- hexagonal LuAuIn in P-62m, no spin: r²SCAN bulk modulus 99 GPa
- trigonal Ti3NbHg2C2 in P3m1: r²SCAN bulk modulus 145 GPa
- PrBeSi in P63/mmc: GGA-PBE bulk modulus 87 GPa
- tetragonal V2Ga3 in P4/m: r²SCAN bulk modulus 147 GPa
- hexagonal YCuSi in P-62m: GGA-PBE bulk modulus 96 GPa
- Lu3S4 in Pm-3m: GGA-PBE bulk modulus 87 GPa
- cubic CaMgAg2 in Fm-3m: GGA-PBE bulk modulus 47 GPa
- triclinic Ga(OH)F2 in P1: r²SCAN+rVV10 bulk modulus 69 GPa
- TmNiBeB in P212121: GGA-PBE bulk modulus 128 GPa
- monoclinic Ac3O3I2Cl in P21/m, no spin: r²SCAN+rVV10 bulk modulus 33 GPa
- VN in I41md: r²SCAN bulk modulus 357 GPa; vs observed: VN (Fm-3m): bulk modulus 267.7 GPa (film, from elastic constants measured by line-focus acoustic microscopy)
- double perovskite Ba2ScTaO6 in Fm-3m: r²SCAN bulk modulus 163 GPa
- cubic Ni2NbGe in Fm-3m: r²SCAN bulk modulus 206 GPa
- cubic HfZn3 in Pm-3m: r²SCAN bulk modulus 113 GPa
- SrCo2As2 in I4/mmm: r²SCAN bulk modulus 74 GPa
- orthorhombic TiNiSi in Pnma: GGA-PBE bulk modulus 173 GPa